formula	space group	expt.	method	shear modulus [GPa]	Young's modulus [GPa]
Zn<sub>4</sub>Pd<sub>4</sub>NiSr	P4/m, #83	-	r2SCAN	23	64
copper bismuth oxide	P-1, #2	-	r2SCAN+U+rVV10	31	82
MgTe	R-3	-	r2SCAN+rVV10	8	22
boron phosphide	P6<sub>3</sub>mc, #186	BP (F-43m): shear modulus 157 GPa (polycrystal, derived from nanoindentation modulus and X-ray bulk modulus), Young's modulus 324 GPa	r2SCAN+rVV10	174	391
Pt2SbTe3	P-3m1	-	LDA	39	101
CoMoP	P-62m, #189	-	r2SCAN	141	360
OsNiTa<sub>6</sub>	Pm-3, #200	-	r2SCAN	113	292
PaGdO<sub>4</sub>	R-3m, #166	-	r2SCAN	91	237